Simulation summary

Formula & Space group & System & Theory & Remark & Result & experimental value \\
\hline
NbTi$_{3}$O$_{8}$ (niobium titanium oxide) & C2/m & +0.75% equibiaxial strain in (001) & GGA-PBE & doubtful & mean density of states in a window of roughly ±0.4 eV centred on E$_{F}$ 0.360 states/eV per atom; spin polarization around the Fermi energy 27.08 % & - \\
HgMnAl$_{4}$Se$_{8}$ (mercury manganese aluminum selenide) & F$\bar{4}$3m & - & GGA-PBE & not the ground state & ΔE$_{f}$ -0.73 eV atom⁻¹ & - \\
Al2 Ga1 In1 N12 Sc8 & P-1 & under biaxial strain of -4.5% in the (001) plane & PET-OMat-S (machine-learned potential) & - & atomic volume 10.2 Å³/atom & - \\
intermetallic Mn$_{2}$CoSn & F$\bar{4}$3m & - & GGA-PBE & - & crystallographic density D$_{x}$ 8.293 g/cm³; mean nearest-neighbour (NN) spacing 2.654 angstrom; lattice constant a 6.129 angstrom; ⟨d$_{NN}$⟩ (Sn site, 8-fold coordination) 2.654 angstrom & a = 6.059 Å (polycrystal, powder XRD) \\
Cd$_{3}$SeTe$_{2}$ & P6$_{3}$mc & - & PET-OMAD-S+D3(BJ) (machine-learned potential) & - & ΔE relative to the P3m1 ordered structure (33% unlike pairs) 0.133 meV atom⁻¹ & - \\
In$_{3}$Ga$_{5}$Te$_{3}$Se$_{5}$ & P3m1 & +3% equibiaxial strain in (0001) & PBE+D3(BJ) & - & E$_{strain}$ 10.88 meV atom⁻¹; half-trace of the in-plane stress tensor (compression negative) 2.101 GPa & - \\
ordered Sc$_{0.5}$Al$_{0.5}$N & P3m1 & - & GGA-PBE & - & ΔE$_{f}$ -1.45 eV atom⁻¹ & - \\
AuCu3-type YIn3 & Pm-3m & - & GGA-PBEsol & - & wavenumber of the lowest-lying optical phonon at the Brillouin zone centre (negative if imaginary) 95.20 cm⁻¹ & - \\
YScAlN$_{3}$ (yttrium scandium aluminum nitride) & P2/c & - & GGA-PBEsol & - & atomic volume 11.3 Å³/atom & - \\
Cd3ZnS4 & Pm & -1% biaxial strain in the (001) plane & PET-MAD-S 1.6 (machine-learned potential) & - & atomic volume 23.5 Å³/atom & - \\
cubic perovskite SrNbO$_{3}$ & Pm$\bar{3}$m & - & rSCAN & - & theoretical energy band gap 0.00 eV & - \\
Ga$_{3}$AlP$_{2}$As$_{2}$ & Pm & -1.6% equibiaxial strain in (001) & LDA & - & atomic volume 20.5 Å³/atom & - \\
Fe$_{3}$SnSi (iron tin silicide) & R3m & +1% equibiaxial strain in (0001) & GGA-PBE & - & mean density of states in a window of roughly ±0.2 eV centred on E$_{F}$ 0.649 states/eV per atom; spin polarization around the Fermi energy -5.92 %; largest local spin magnetic moment μ$_{spin}$ 2.017 μ_B; E$_{strain}$ 2.390 meV atom⁻¹; half-trace of the in-plane stress tensor (compression negative) 2.899 GPa & - \\
cubic perovskite CaSnO3 & Pm-3m & - & LDA & - & ΔE$_{f}$ -2.41 eV atom⁻¹ & - \\
intermetallic MnZn$_{3}$ & P4/mmm & +0.8% equibiaxial strain in (001) & GGA-PBEsol & - & net magnetic moment μ 0.00 μB per atom & - \\
PdAg2Cu3Sn2 & Pm & -1.6% uniaxial strain along [100] & PET-MAD-S 1.6 (machine-learned potential) & - & E$_{strain}$ 0.931 meV atom⁻¹; tension-positive uniaxial stress -1.179 GPa & - \\